Computed values

## tetragonal Zr2Al (I4/mmm, tetragonal)
LDA results
computed band gap Eg: 0.00 eV
measured: Zr2Al (phase not stated): band gap 0 eV (metallic, no gap)

## Cd2HfSnO6 (R3), -3% biaxial strain in the (0001) plane
HSE06 results
computed band gap Eg: 3.78 eV

## tetragonal Al3P2Sb (I-4m2, tetragonal), -1% uniaxial strain parallel to [001]
HSE06 results
computed band gap Eg: 1.63 eV

## HgSnAsSb (I212121)
TM results
computed band gap Eg: 0.00 eV

## monoclinic GaAlO3 (Cm, monoclinic)
HSE06 results
computed band gap Eg: 4.98 eV
measured: GaAlO3 (alloy, R-3c): band gap 6.45 eV (film, XPS energy-loss onset)

## AlBP2 (P-4m2), at 12 GPa
TPSSh results
computed band gap Eg: 0.93 eV

## HfTi2Fe3Al6 (Imm2)
HISS results
computed band gap Eg: 1.02 eV

## tetragonal MgHfZn (P4/nmm, tetragonal)
HISS+SOC results
computed band gap Eg: 0.00 eV

## monoclinic Mg3ZnSeTe3 (Cm, monoclinic)
TASK results
computed band gap Eg: 3.32 eV

## tetragonal Ga2SiTe (I-42d, tetragonal), uniaxial ε_[001] = +2%, ε⊥ = 0
HSE06 results
computed band gap Eg: 1.38 eV

## MgHg2Te3 (P3m1)
HSE06 results
computed band gap Eg: 0.59 eV

## BaMgAu (P4/nmm)
HSE06 results
computed band gap Eg: 0.00 eV